| formula | space group | system | theory | remark | volume per atom [A^3/atom] | experiment |
|---|---|---|---|---|---|---|
| 3C-SiC | - | - | PBE+D3 | - | 10.4 | volume = 10.35 Å³/atom (diffraction) |
| tetragonal ZnSr2N2 | No. 139 | - | PET-MAD-S 1.6 (machine-learned potential) | - | 18.9 | volume = 19.24 Å³/atom (diffraction) |
| triclinic Al3Sc2CuO8 | No. 1 | - | MACE-MPA-0 (machine-learned potential) | doubtful | 10.9 | - |
| tetragonal Bi2VSr | No. 139 | (001) biaxial strain, ε = -0.5% | DFT (PBEsol) | - | 28.8 | - |
| zincblende GaAs | - | - | DFT (PBE) | - | 23.7 | volume = 22.59 Å³/atom (diffraction) |
| WSSe | R3m | at 1 GPa | vdW-DF-cx | - | 18.4 | - |
| CrFe2 | Fmmm | - | PET-OMat-S (machine-learned potential) | not the ground state | 11.4 | - |
| hexagonal Pd6Ge2Si | No. 189 | (0001) biaxial strain, ε = +1.2% | PET-MAD-S 1.6 (machine-learned potential) | - | 14.7 | - |
| trigonal GaIn3Se4 | No. 156 | (0001) biaxial strain, ε = +1% | PBE+D3(BJ) | - | 28.4 | - |
| SiHfCN | Cm | - | DFT (PBE) | - | 11.2 | - |
| wurtzite CdTe | - | - | DFT (PBEsol) | - | 34.4 | CdTe (F-43m): volume = 34.01 Å³/atom (diffraction) |
| orthorhombic HgZn3Te4 | No. 38 | ordered variant in Ima2 | Stillinger-Weber (force field) | - | 29.6 | - |